DFT results

formula & space group & system & method & remark & result & measured \\
\hline
AlB2-type LuB$_{2}$(11$\bar{2}$0) surface & P6/mmm & film 8.0 angstroms in thickness & DFT (r2SCAN) & doubtful & DOS within ~0.2 eV of E$_{F}$ 0.341 states/eV per atom & - \\
Ni & - & - & DFT (PBE) & - & volume 10.9 Å³/atom & volume = 10.94 Å³/atom (293 K, diffraction) \\
TlGa3Ge4Te4 & P1 & Sn substituting for Ga (site 2 of 3), 1 in 6 & PBE+D3(BJ) & - & unit-cell edge length a 4.152 Å; b-axis lattice constant 7.193 Å; length of lattice vector c 11.94 Å; average nearest-neighbor distance at the 4-coordinate dopant site 2.801 Å; per-atom volume change ΔV/V$_{0}$ 1.862 % & - \\
Ga$_{6}$N$_{5}$P & Cm & C$_{\mathrm{N}}$ defect (site 3 of 5), 1 of 10 replaced & r2SCAN+D3(BJ) & doubtful & energy of substitution 2.24 eV & - \\
Ag$_{2}$Mg & - & film, in (001) orientation,, approximately 10 Å in thickness, {0001}-oriented in the parent hexagonal frame, mercury in place of the outermost silver & r2SCAN+D3(BJ) & doubtful: the cells may differ in a second way, such as a distortion that only some of them made, so their differences needn't come from the stated change & vacuum work function 4.04 eV & - \\
4H-Si & - & - & DFT (PBE) & - & D$_{calc}$ 2.284 g/cm^3; nearest-neighbor distance averaged over all atoms 2.364 Å; unit-cell edge length a 3.858 Å; length of lattice vector c 12.67 Å; mean nearest-neighbour (NN) distance of silicon for a coordination number of 4 2.367 Å & a = 3.84, c = 12.59 Å (4H, single crystal, X-ray diffraction); Si (diamond type, Fd-3m): density = 2.33 g/cm³ \\
Cu$_{3}$AsSe$_{4}$ & I$\bar{4}$2m & - & PW91 & - & DOS within ~0.4 eV of E$_{F}$ 0.390 states/eV per atom & - \\
Sb$_{2}$Se$_{2}$Te & R$\bar{3}$m & two-dimensional structure, 2 monolayers & PBE+D3(BJ) & - & nearest-neighbor distance averaged over all atoms 2.871 Å; geometric thickness (center to center of the outermost atoms) 16.73 Å; mean interlayer d-spacing 9.583 Å & - \\
w-BN(11$\bar{2}$0) surface & - & film 12.8 angstroms in thickness & DFT (PBEsol) & doubtful: it includes the strain energy of another functional's geometry & E$_{surf}$ 2.52 J/m^2 & - \\
FeAs2 & - & (100) film, about 10 Å thick, with Sb for the outermost As & DFT (PBEsol) & - & vacuum work function 4.43 eV & - \\
GaInSc$_{2}$N$_{4}$ & Pmm2 & - & PET-OMat-S (machine-learned potential) & doubtful: the cell and its end members may not have kept one structure & excess enthalpy over a mechanical mixture of Pmmn ScInN$_{2}$ and Pmmn ScGaN$_{2}$ 28.95 meV atom⁻¹ & - \\
Ni2GeSi & Pmm2 & - & MACE-MPA-0 (machine-learned potential) & without LO-TO splitting & highest-frequency Γ mode without LO–TO splitting 323 cm-1 & - \\
TiZrTe$_{4}$ & P2/m & two-dimensional structure, layer count 1 & PBE+D3(BJ) & - & vacuum work function 4.84 eV & - \\
Al$_{3}$N$_{2}$As & Cm & Te$_{\mathrm{As}}$ defect, 1 of 5 replaced & DFT (r2SCAN) & doubtful: it includes the strain energy of another functional's geometry & energy of substitution 1.46 eV & - \\
WSiC$_{2}$ & P3m1 & V$_{\mathrm{C}}^{0}$ defect (next to 4 W), periodic cell with 32 atoms & DFT (PBEsol) & - & DOS within ~0.4 eV of E$_{F}$ 0.298 states/eV per atom & - \\
Hg$_{6}$SSe$_{2}$Te$_{3}$ & P3m1 & V$_{\mathrm{Se}}^{0}$ defect (site 2 of 2), 36-site supercell, all Δμ = 0 relative to the elemental phases & DFT (PBEsol) & - & formation energy 1.40 eV & - \\